DFT results

Crystal  Symmetry  Method  Remark  Formation energy [eV/atom]  lab value
C10H4F2O2Se  Pnma  optPBE-vdW  -  -0.29  -
C<sub>4</sub>H<sub>10</sub>N<sub>2</sub>O<sub>4</sub>  P2<sub>1</sub>/c  r²SCAN+D3(BJ)  -  -0.65  formation enthalpy -528.4 kJ/mol for C2H5NO2 (298.15 K, Active Thermochemical Tables evaluation)
C2H9N5S7  P-1  SevenNet-0 (machine-learned potential)  doubtful: it includes the strain energy of another functional's geometry  0.05  -
CdCu<sub>2</sub>La<sub>2</sub>  Immm  PBEsol  -  -0.21  -
Sn<sub>3</sub>MoS<sub>4</sub>Se<sub>4</sub>  P3m1  SCAN+rVV10  doubtful: it includes the strain energy of another functional's geometry  -0.37  -
PbTiScN  P-6m2  HSE06  doubtful: it includes the strain energy of another functional's geometry  -1.11  -
SrNbPO2  P4/mmm  RPA@r²SCAN  -  -2.03  -
PtMn7  P-6m2  r2SCAN  doubtful: it includes the strain energy of another functional's geometry  0.41  -
Pt<sub>3</sub>Cr  Pmmn  PET-OMat-S (machine-learned potential)  not the ground state  -0.18  -
RhLi<sub>2</sub>Ag<sub>2</sub>O<sub>4</sub>  C2/m  PBEsol  -  -0.88  -
V<sub>5</sub>Te<sub>2</sub>  I4/mmm  optB88-vdW  doubtful: it includes the strain energy of another functional's geometry  -0.08  -
Al<sub>3</sub>AgNiPtZr<sub>3</sub>  P-62m  HSE06  doubtful: it includes the strain energy of another functional's geometry  -0.74  -